{"formula": "zinc-blende MgSe", "xc": "PBE", "heat of formation [eV/atom]": -1.25, "measured": "MgSe (phase not stated): formation enthalpy = -65.2 kcal/mol (298 K)"}
{"formula": "ZnSe", "case": "(001)-plane biaxial strain: -1%", "xc": "AM05", "calculated band gap [eV]": 1.40, "measured": "unstrained ZnSe (F-43m): band gap = 2.82 eV"}
{"formula": "HgSrO2", "sg": "No. 166", "case": "(0001)-plane biaxial strain: -0.75%", "xc": "LDA", "calculated direct band gap [eV]": 2.969}
{"formula": "SnSr", "sg": "No. 63", "xc": "PBEsol", "cell volume per atom [Å3/atom]": 33.7, "measured": "volume = 34.25 Å³/atom (diffraction)"}